First-principles data

We ran DFT (r2SCAN) on FrAmO₂(NO₃)₃ [R3̄c] and found that its EFG tensor eigenvalue V_zz for Fr is -8.60 ×10²¹ V/m², its asymmetry parameter of the electric field gradient at Fr is 0.00, its EFG tensor eigenvalue V_zz for N is 0.63 ×10²¹ V/m², its asymmetry parameter of the electric field gradient at N is 0.34, its N quadrupolar coupling constant C_Q (absolute value) is 0.311 MHz and its maximum nitrogen nuclear quadrupole resonance (NQR) frequency is 0.260 MHz.
When Ba₂Pd₅As₃ [Ibam] is calculated with DFT (r2SCAN), the EFG tensor eigenvalue V_zz for Ba is -3.90 ×10²¹ V/m², the asymmetry parameter of the electric field gradient at Ba is 0.24, the Ba quadrupolar coupling constant C_Q (absolute value) is 22.3 MHz and the maximum barium nuclear quadrupole resonance (NQR) frequency is 11.2 MHz.
When V₂CrZn [P4/mmm] is calculated with DFT (r2SCAN), the EFG tensor eigenvalue V_zz for V is -0.41 ×10²¹ V/m², the asymmetry parameter of the electric field gradient at V is 0.00, the V quadrupolar coupling constant C_Q (absolute value) is 0.514 MHz, the maximum vanadium nuclear quadrupole resonance (NQR) frequency is 0.110 MHz, the EFG tensor eigenvalue V_zz for Cr is 2.84 ×10²¹ V/m² and the asymmetry parameter of the electric field gradient at Cr is 0.00.
When ScNiIr₂B [P4/mmm] is calculated with DFT (r2SCAN), the EFG tensor eigenvalue V_zz for Sc is -1.99 ×10²¹ V/m², the asymmetry parameter of the electric field gradient at Sc is 0.00, the Sc quadrupolar coupling constant C_Q (absolute value) is 10.6 MHz, the maximum scandium nuclear quadrupole resonance (NQR) frequency is 2.27 MHz, the EFG tensor eigenvalue V_zz for Ni is 4.03 ×10²¹ V/m² and the asymmetry parameter of the electric field gradient at Ni is 0.00.
We ran DFT (r2SCAN) on alpha-MgSO₄ and found that its EFG tensor eigenvalue V_zz for Mg is -1.56 ×10²¹ V/m², its asymmetry parameter of the electric field gradient at Mg is 0.30, its Mg quadrupolar coupling constant C_Q (absolute value) is 7.51 MHz, its maximum magnesium nuclear quadrupole resonance (NQR) frequency is 2.21 MHz, its EFG tensor eigenvalue V_zz for S is 0.92 ×10²¹ V/m² and its asymmetry parameter of the electric field gradient at S is 0.80. Measurements on MgSO4 (Cmcm) find a field gradient asymmetry of 0.91 (for S, by solid-state NMR).
We ran DFT (r2SCAN) on MgPd₆Al [P4/mmm] and found that its EFG tensor eigenvalue V_zz for Mg is -0.09 ×10²¹ V/m², its asymmetry parameter of the electric field gradient at Mg is 0.00, its Mg quadrupolar coupling constant C_Q (absolute value) is 0.412 MHz, its maximum magnesium nuclear quadrupole resonance (NQR) frequency is 0.124 MHz and its EFG tensor eigenvalue V_zz for Al is -0.04 ×10²¹ V/m².
We ran r2SCAN+rVV10 on 2H-WSe2 [P63/mmc] and found that its EFG tensor eigenvalue V_zz for W is -17.4 ×10²¹ V/m², its asymmetry parameter of the electric field gradient at W is 0.00, its EFG tensor eigenvalue V_zz for Se is -8.45 ×10²¹ V/m² and its asymmetry parameter of the electric field gradient at Se is 0.00.
When Fe₃In₂S₂ [R3̄m] is calculated with DFT (r2SCAN), the EFG tensor eigenvalue V_zz for Fe is -3.53 ×10²¹ V/m², the asymmetry parameter of the electric field gradient at Fe is 0.34, the EFG tensor eigenvalue V_zz for S is -1.65 ×10²¹ V/m², the asymmetry parameter of the electric field gradient at S is 0.00, the S quadrupolar coupling constant C_Q (absolute value) is 2.76 MHz and the maximum sulfur nuclear quadrupole resonance (NQR) frequency is 1.38 MHz.
We ran DFT (r2SCAN) on YPdBi [P6₃mc] and found that its EFG tensor eigenvalue V_zz for Bi is 15.8 ×10²¹ V/m², its asymmetry parameter of the electric field gradient at Bi is 0.00, its Bi quadrupolar coupling constant C_Q (absolute value) is 161 MHz and its maximum bismuth nuclear quadrupole resonance (NQR) frequency is 26.9 MHz.
We ran DFT (r2SCAN) on HfPd₂Si₂ [I4/mmm] and found that its EFG tensor eigenvalue V_zz for Hf is 1.78 ×10²¹ V/m², its asymmetry parameter of the electric field gradient at Hf is 0.00, its Hf quadrupolar coupling constant C_Q (absolute value) is 145 MHz, its maximum hafnium nuclear quadrupole resonance (NQR) frequency is 31.0 MHz, its EFG tensor eigenvalue V_zz for Pd is 2.13 ×10²¹ V/m² and its asymmetry parameter of the electric field gradient at Pd is 0.00.
When Hf₄ZnC₃ [P6₃/mmc] is calculated with DFT (r2SCAN), the EFG tensor eigenvalue V_zz for Zn is -12.9 ×10²¹ V/m², the asymmetry parameter of the electric field gradient at Zn is 0.00, the Zn quadrupolar coupling constant C_Q (absolute value) is 37.9 MHz and the maximum zinc nuclear quadrupole resonance (NQR) frequency is 11.4 MHz.
We ran r2SCAN+rVV10 on TlAg2SbCl6 [R-3] and found that its EFG tensor eigenvalue V_zz for Tl is 2.53 ×10²¹ V/m², its asymmetry parameter of the electric field gradient at Tl is 0.00, its EFG tensor eigenvalue V_zz for Ag is -0.51 ×10²¹ V/m², its asymmetry parameter of the electric field gradient at Ag is 0.00, its EFG tensor eigenvalue V_zz for Sb is -0.013 ×10²¹ V/m² and its asymmetry parameter of the electric field gradient at Sb is 0.00.
We ran r2SCAN+U on RbTiF₄ [Cmcm] and found that its EFG tensor eigenvalue V_zz for Rb is -3.75 ×10²¹ V/m², its asymmetry parameter of the electric field gradient at Rb is 0.29, its Rb quadrupolar coupling constant C_Q (absolute value) is 12.1 MHz, its maximum rubidium nuclear quadrupole resonance (NQR) frequency is 6.14 MHz, its EFG tensor eigenvalue V_zz for Ti is 3.10 ×10²¹ V/m² and its asymmetry parameter of the electric field gradient at Ti is 0.01.
When CdGa₂Br₂Cl₆ [P3̄] is calculated with r2SCAN+rVV10, the EFG tensor eigenvalue V_zz for Br is 50.4 ×10²¹ V/m², the asymmetry parameter of the electric field gradient at Br is 0.00, the Br quadrupolar coupling constant C_Q (absolute value) is 376 MHz, the maximum bromine nuclear quadrupole resonance (NQR) frequency is 188 MHz, the EFG tensor eigenvalue V_zz for Cl is 16.9 ×10²¹ V/m² and the asymmetry parameter of the electric field gradient at Cl is 0.51.
When RbNi(CN)₂Br [I4/mmm] is calculated with DFT (r2SCAN), the EFG tensor eigenvalue V_zz for N is -5.64 ×10²¹ V/m², the asymmetry parameter of the electric field gradient at N is 0.18, the N quadrupolar coupling constant C_Q (absolute value) is 2.79 MHz, the maximum nitrogen nuclear quadrupole resonance (NQR) frequency is 2.22 MHz, the EFG tensor eigenvalue V_zz for Br is 16.4 ×10²¹ V/m² and the asymmetry parameter of the electric field gradient at Br is 0.00.
When InGa2As3 [Cc] is calculated with r2SCAN+rVV10, the EFG tensor eigenvalue V_zz for In is 1.14 ×10²¹ V/m², the asymmetry parameter of the electric field gradient at In is 0.60, the In quadrupolar coupling constant C_Q (absolute value) is 21.2 MHz and the maximum indium nuclear quadrupole resonance (NQR) frequency is 3.44 MHz.